First-principles data

## BaGe<sub>2</sub> (P6/mmm)
DFT-PBEsol results
average DOS within approximately ±0.2 eV of the Fermi level: 0.465 states/eV per atom

## MgCu2SnTe4 (Amm2)
optPBE-vdW results
average DOS within approximately ±0.2 eV of the Fermi level: 0.293 states/eV per atom

## WV<sub>4</sub> (I4/m)
rev-vdW-DF2 results
average DOS within approximately ±0.2 eV of the Fermi level: 1.425 states/eV per atom

## MoOs<sub>3</sub> (Pmmn), constrained to the CrOs<sub>3</sub> lattice
DFT-HSE06 results
average DOS within approximately ±0.2 eV of the Fermi level: 0.578 states/eV per atom

## NbRu<sub>2</sub>Al<sub>3</sub> (P4/mmm), under +3.38% shear between [001] and [100]
DFT-r2SCAN results
average DOS within approximately ±0.2 eV of the Fermi level: 0.665 states/eV per atom
E<sub>strain</sub>: 6.352 meV/atom
shear stress τ: 4.203 GPa

## PtAg (Fd-3m)
DFT (LDA) results
remark: doubtful
average DOS within approximately ±0.2 eV of the Fermi level: 0.506 states/eV per atom

## Mg<sub>2</sub>Fe<sub>3</sub>In (R-3m)
MS-PBEl results
average DOS within approximately ±0.2 eV of the Fermi level: 0.724 states/eV per atom
degree of spin polarisation around E<sub>F</sub>: -52.96 %
maximum atom-resolved spin moment: 2.566 Bohr magnetons

## Cu<sub>6</sub>SnGe (P4/mmm)
r²SCAN+rVV10 results
average DOS within approximately ±0.2 eV of the Fermi level: 0.287 states/eV per atom

## Cd<sub>3</sub>GeTe<sub>4</sub> (Pm-3m)
WC results
average DOS within approximately ±0.2 eV of the Fermi level: 0.388 states/eV per atom

## Hf2Ir2Co2InSi (P-4m2)
DFT-PBEsol results
average DOS within approximately ±0.2 eV of the Fermi level: 0.677 states/eV per atom

## Sn<sub>2</sub>ZrS<sub>4</sub>Te<sub>2</sub> (P-3m1)
vdW-DF3-opt2 results
average DOS within approximately ±0.2 eV of the Fermi level: 0.391 states/eV per atom

## TaNb<sub>2</sub>C<sub>3</sub> (Immm), at 3 gigapascals
SCAN results
average DOS within approximately ±0.2 eV of the Fermi level: 0.317 states/eV per atom

## Sc<sub>3</sub>CoPt<sub>2</sub> (P4/mmm), at 4 gigapascals
DFT-PBEsol results
average DOS within approximately ±0.2 eV of the Fermi level: 0.607 states/eV per atom
degree of spin polarisation around E<sub>F</sub>: -5.60 %

## CdAuP (P6<sub>3</sub>/mmc)
DFT-PBEsol results
average DOS within approximately ±0.2 eV of the Fermi level: 0.321 states/eV per atom

## Co3Pd (P-6m2), no spin
DFT-PBEsol results
average DOS within approximately ±0.2 eV of the Fermi level: 3.074 states/eV per atom
avg. Fermi velocity v<sub>F</sub>: 1.606 10⁵ m/s

## Ag<sub>3</sub>SH<sub>2</sub> (Immm), constrained to the Ag<sub>3</sub>SF<sub>2</sub> lattice
DFT-PBEsol results
average DOS within approximately ±0.2 eV of the Fermi level: 0.289 states/eV per atom

## Y3Ni2Cu3 (P-62m)
DFT-PBEsol results
average DOS within approximately ±0.2 eV of the Fermi level: 0.627 states/eV per atom

## ScCo<sub>5</sub> (P6/mmm)
vdW-DF-C09 results
average DOS within approximately ±0.2 eV of the Fermi level: 1.609 states/eV per atom
degree of spin polarisation around E<sub>F</sub>: -64.43 %
maximum atom-resolved spin moment: 1.355 Bohr magnetons

## PdCu<sub>2</sub>Al<sub>3</sub> (P4/mmm)
DFT-HSE06 results
average DOS within approximately ±0.2 eV of the Fermi level: 0.170 states/eV per atom

## SrPdNiAl<sub>5</sub> (Imm2)
DFT (LDA) results
average DOS within approximately ±0.2 eV of the Fermi level: 0.334 states/eV per atom

## WAlO<sub>4</sub> (Cmmm), ε_[010] = -1.5%, uniaxial
vdW-DF-cx results
average DOS within approximately ±0.2 eV of the Fermi level: 0.215 states/eV per atom

## SbB<sub>2</sub>NAs<sub>2</sub> (Imm2)
vdW-DF2 results
average DOS within approximately ±0.2 eV of the Fermi level: 0.241 states/eV per atom

## Sc<sub>2</sub>ZrAs<sub>3</sub> (I4/mmm), constrained to the Sc<sub>2</sub>TiAs<sub>3</sub> lattice
DFT-HSE06 results
average DOS within approximately ±0.2 eV of the Fermi level: 0.220 states/eV per atom

## CeIrGe<sub>3</sub> (I4mm)
DFT (LDA) results
average DOS within approximately ±0.2 eV of the Fermi level: 2.065 states/eV per atom
degree of spin polarisation around E<sub>F</sub>: 57.48 %
maximum atom-resolved spin moment: 0.369 Bohr magnetons
experiment: ordered moment 0.62 μB (for Ce, 1.5 K, powder neutron diffraction)

## Nb3FeCu (Fmmm), -0.75% biaxial strain in the (001) plane
DFT-r2SCAN results
average DOS within approximately ±0.2 eV of the Fermi level: 1.119 states/eV per atom
E<sub>strain</sub>: 1.083 meV/atom
mean in-plane normal stress in the tension-positive convention: -1.342 GPa

## TaCo (R-3m)
HISS results
remark: doubtful: it relaxed to a cell whose proportions differ from the given one's by over 8%
average DOS within approximately ±0.2 eV of the Fermi level: 0.446 states/eV per atom
degree of spin polarisation around E<sub>F</sub>: 11.21 %
maximum atom-resolved spin moment: 1.977 Bohr magnetons
energy relative to the Pnma phase: -41.02 meV/atom

## Pb<sub>2</sub>Ti<sub>2</sub>O<sub>5</sub> (Pmmm)
DFT-HSE06 results
average DOS within approximately ±0.2 eV of the Fermi level: 0.110 states/eV per atom

## Y<sub>3</sub>PdNiCuIn<sub>3</sub> (P-6)
DFT-PBEsol results
average DOS within approximately ±0.2 eV of the Fermi level: 0.729 states/eV per atom

## Sc<sub>5</sub>Zn<sub>4</sub>Al (P4/mmm)
LDA+SOC results
average DOS within approximately ±0.2 eV of the Fermi level: 0.872 states/eV per atom

## eta2-AlCu (C2/m)
SG4 results
average DOS within approximately ±0.2 eV of the Fermi level: 0.209 states/eV per atom

## Ca<sub>2</sub>NbO<sub>4</sub> (I4/mmm)
DFT-PBEsol results
average DOS within approximately ±0.2 eV of the Fermi level: 0.376 states/eV per atom

## Bi<sub>2</sub>O<sub>2</sub>Te (I4/mmm), biaxially strained by +0.8% in the (100) plane
SCAN+rVV10 results
average DOS within approximately ±0.2 eV of the Fermi level: 0.047 states/eV per atom
E<sub>strain</sub>: 0.818 meV/atom
mean in-plane normal stress in the tension-positive convention: 0.969 GPa